First-principles data

compound	symmetry	case	measured	method	result
palladium nickel aluminum phosphide (PdNi4AlP)	P4/mmm	-	-	DFT (r2SCAN)	density of states N(E) averaged over approximately EF ± 0.2 eV 0.172 states/eV per atom
CrAu4 intermetallic	C2/m	-	CrAu4 (Au4X structure, I4/m): ordered moment 3.2 μB (for Cr, literature magnetic measurement)	MS-PBEl	density of states N(E) averaged over approximately EF ± 0.4 eV 0.417 states/eV per atom; maximum atom-resolved spin moment 3.712 Bohr magnetons
scandium aluminum fluoride (ScAlF6)	Fm-3m	-	-	G0W0+BSE	binding energy of the lowest zero-momentum exciton 3.111 eV; E_opt (first bright exciton) 9.922 eV; n at 589 nm including e–h interaction 1.390
nickel tin antimonide (Ni2SnSb)	P-6m2	biaxial ε∥ = +1.2%, (0001) plane	-	hybrid DFT (HSE06)	density of states N(E) averaged over approximately EF ± 0.2 eV 0.371 states/eV per atom; Fermi-surface average of vF 8.706 10⁵ m/s
ScNbO4	C2/m	+2.4% biaxial strain in the (001) plane	unstrained ScNbO4 (monoclinic wolframite-type, P2/c): band gap 4.8 eV (powder, UV-vis diffuse reflectance)	hybrid DFT (HSE06)	theoretical direct gap Eg,dir 5.323 eV; strain energy 16.71 meV atom⁻¹; average in-plane stress (tensile positive) 7.761 GPa
ordered Na0.5Cs0.5SrCl3	R3	-	-	PET-MAD-S 1.6+D3(BJ) (machine-learned potential)	V/N 32.4 Å³ per atom
ordered CsBa0.25Sr0.75Bi	I-42m	-	-	DFT-PBEsol	enthalpy of formation -0.73 eV/atom
wurtzite gallium nitride	-	-	band gap 3.5 eV (wurtzite)	hybrid DFT (HSE06)	theoretical VBM–CBM gap 3.20 eV
silver indium telluride	P-4m2	-	AgInTe2 (I-42d): formation enthalpy -123 kJ/mol	LAK	enthalpy of formation -0.43 eV/atom
ordered ZnS0.4Se0.2Te0.4	R3m	uniaxial strain ε = +1.5% along [1-100]	-	Stillinger-Weber (force field)	V/N 24.1 Å³ per atom
calcium silicon nitride	I-42d	under 15 GPa pressure	CaSiN2 (Pbca) at ambient pressure: volume 12.11 Å³/atom (150 K, diffraction)	mBEEF	V/N 11.0 Å³ per atom
WVS3Se	P3m1	biaxial ε∥ = +0.5%, (0001) plane	-	DFT (LDA)	net spin moment 0.10 μ_B/atom